{"compound": "K2NiF4-type Ca2GeO4", "system": "(112) facet", "method": "r²SCAN+rVV10", "surface energy per unit area [J/m²]": 1.45}
{"compound": "B7F64FeSb8", "space_group": "#6", "system": "(010) facet", "method": "r²SCAN+rVV10", "remark": "perhaps lowered by a distortion", "surface energy per unit area [J/m²]": 0.13}
{"compound": "Ta-Pt compound TaPt3", "space_group": "#11", "method": "r2SCAN", "E_f [eV atom⁻¹]": -0.77}
{"compound": "zinc-blende InN", "method": "HSE06", "cell volume per atom [Å^3/atom]": 15.5, "measured": "InN (P63mc): volume 15.39 Å³/atom (diffraction)"}